{"compound": "BaGeAs (112̄0) surface", "space_group": "No. 187", "system": "9.2 Å slab", "method": "PBEsol", "γ_surf [J m⁻²]": 0.42}
{"compound": "ScMnF₅", "space_group": "No. 15", "system": "neutral F-site vacancy (site 1 of 3), 28-atom simulation cell", "method": "LDA", "total magnetic moment per cell [μ_B]": 19, "maximum spin magnetic moment on a single atom [μ_B]": 4.852}
{"compound": "MoSTe", "system": "two-dimensional (2D) nanosheet", "method": "MS-PBEl", "IP [eV]": 5.17}
{"compound": "Sr2Ni2S5O", "space_group": "Amm2", "method": "r2SCAN", "remark": "doubtful: the cell and its end members may not have kept one structure", "excess enthalpy over a mechanical mixture of P63/mmc SrNiO₃ and P63/mmc SrNiS₃ [meV/atom]": 61.46}
{"compound": "Ag₂SiTe₃", "space_group": "No. 14", "system": "neutral Si self-interstitial, 24-atom simulation cell", "method": "RS-DDH", "calculated width of the largest electronic gap close to EF [eV]": 0.329, "calculated E_gap (HOMO-LUMO) [eV]": 0.329}
{"compound": "RbCl₂ (100) surface", "space_group": "No. 139", "system": "11.2 Å slab", "method": "HISS", "electron affinity (EA) [eV]": 2.75}
{"compound": "9R Li", "space_group": "R-3m", "system": "(0001) surface, 22.3 Å film", "method": "HSE06", "calculated band-gap energy [eV]": 0.00, "experimental value": "bulk Li (R-3m): band gap 0 eV (a metal, no gap)"}
{"compound": "Zr₂PdGa", "space_group": "No. 123", "system": "substitutional Al impurity at the Ga site, doped with 25% aluminum", "method": "r2SCAN", "lattice parameter along the a axis [Å]": 3.054, "c lattice constant [Å]": 7.890, "mean dopant–neighbour distance over the 12 closest atoms [Å]": 2.982, "relative variation of the volume per atom [%]": 0.329}
{"compound": "Ca₂CuO₃", "space_group": "No. 71", "system": "substitutional Pt impurity at the Cu site, doped with 20% platinum", "method": "vdW-DF-C09", "remark": "doubtful: the average over energy may be far from the value at the Fermi level itself, and can even change the other way", "electronic DOS in a window of about ±0.4 eV centered on the Fermi energy [states/eV per atom]": 0.128}
{"compound": "La₄GeAsS₂", "space_group": "No. 10", "system": "neutral antisite Ge on the As sublattice, 32-atom simulation cell", "method": "r2SCAN", "electronic DOS in a window of about ±0.4 eV centered on the Fermi energy [states/eV per atom]": 0.251}
{"compound": "VPt₄Pd₂", "space_group": "No. 12", "system": "neutral antisite vanadium on the Pt sublattice (next to 3 Pd, 8 Pt and 1 V), 28-site supercell, all Δμ = 0 relative to the elemental phases", "method": "HSE06", "remark": "doubtful: it includes the strain energy of another functional's geometry", "formation energy [eV]": -1.20}
{"compound": "Pd₂InO₄", "space_group": "No. 15", "system": "substitutional Sn impurity at the In site, site fraction 1/4", "method": "PBEsol+DMFT", "highest long-lived on-site d-electron moment in the paramagnetic (PM) phase [μ_B]": 0.102, "maximum short-time (τ = 0) d-shell moment [μ_B]": 0.995}
{"compound": "Fe2Ni9As", "space_group": "P4/mmm", "method": "BEEF-vdW", "electronic DOS in a window of about ±0.4 eV centered on the Fermi energy [states/eV per atom]": 0.879, "degree of spin polarisation around EF [%]": -49.75, "maximum spin magnetic moment on a single atom [μ_B]": 2.889}
{"compound": "ScIn₂CrO₆", "space_group": "No. 146", "method": "WC", "total magnetic moment per atom [μ_B/atom]": 0.30}
{"compound": "Nb₅Si₃", "space_group": "No. 69", "method": "optB86b-vdW", "electronic DOS in a window of about ±0.4 eV centered on the Fermi energy [states/eV per atom]": 0.425}
{"compound": "KCuTe", "system": "thin film exposing the (112̄0) face, ≈11-Å-thick layer, indices in the ordered crystal's lattice basis", "method": "HISS", "calculated lowest direct band-gap energy E_dir [eV]": 2.593}
{"compound": "Co₄NiCu₂", "space_group": "No. 12", "method": "PET-OMat-S (machine-learned potential)", "G_Hill [GPa]": 78.18, "polycrystalline Young's modulus (Hill) [GPa]": 204.3, "highest zone-center phonon frequency of the computed cell [cm⁻¹]": 276.1, "excess enthalpy over a mechanical mixture of C2/m Co₅Cu₂ and C2/m Ni₅Cu₂ [meV/atom]": 4.198, "Poisson's ratio (Voigt–Reuss–Hill average)": 0.307, "polycrystalline longitudinal sound velocity [km s⁻¹]": 5.589}
{"compound": "wurtz-stannite MgCu₂SiS₄", "system": "substitutional Cr impurity at the Si site, site fraction 1/4", "method": "LDA", "remark": "doubtful: it includes the strain energy of another functional's geometry", "substitution energy E_sub [eV]": 1.27}
{"compound": "La₂PtAl₃", "space_group": "No. 166", "system": "substitutional Zn impurity at the Al site, site fraction 1/12", "method": "MACE-MPA-0 (machine-learned potential)", "substitution energy E_sub [eV]": 0.36}
{"compound": "CaYS₂", "space_group": "No. 194", "method": "LDA", "electronic DOS in a window of about ±0.4 eV centered on the Fermi energy [states/eV per atom]": 0.351}
{"compound": "ordered GeS₀.₅Se₀.₅", "space_group": "No. 156", "method": "LDA", "electronic DOS in a window of about ±0.4 eV centered on the Fermi energy [states/eV per atom]": 0.069}
{"compound": "Ti2CoIn", "space_group": "P-1", "method": "PBEsol", "electronic DOS in a window of about ±0.4 eV centered on the Fermi energy [states/eV per atom]": 0.887}
{"compound": "TaAl", "space_group": "I41/amd", "system": "(110) surface, 11.1 Å film", "method": "r2SCAN", "average nearest-neighbour interatomic distance [Å]": 2.738, "z_max − z_min of the slab's atomic positions [Å]": 9.790, "separation of the closest pair of atoms [Å]": 2.648}
{"compound": "La2AlSi", "space_group": "Amm2", "system": "neutral La vacancy (next to 3 Al and 4 Si), 48-atom cell, from the pure elements", "method": "PET-OMAD-S (machine-learned potential)", "formation energy [eV]": 2.30}